In the lab, ZrTiO4 (alloy, Pbcn) shows a formation enthalpy of -2024 kJ/mol (298.15 K, oxide-melt solution calorimetry). LAK predicts that ordered Zr0.5Ti0.5O2 (space group P-4m2) (remark: doubtful: it includes the strain energy of another functional's geometry) has a formation energy of -3.5 eV per atom.
PBE predicts that IrCo2 intermetallic (space group C2/c) (-1.5% isotropic strain within the (001) plane) has a spin polarisation near the Fermi level of 3.17 %, a largest spin moment on one atom of 1.472 μB and a mean in-plane stress, positive in tension of -7.473 GPa.
PBEsol predicts that MoGeSi (space group I4mm) (+0.75% biaxial strain in the (001) plane) (remark: doubtful) has a density of states within about 0.2 eV of the Fermi level of 0.117 states/eV per atom.
rSCAN predicts that zirconium vanadium ruthenium silicide (Zr2VRu3Si3) (space group Amm2) has a magnetic moment of 0.2 μB per atom.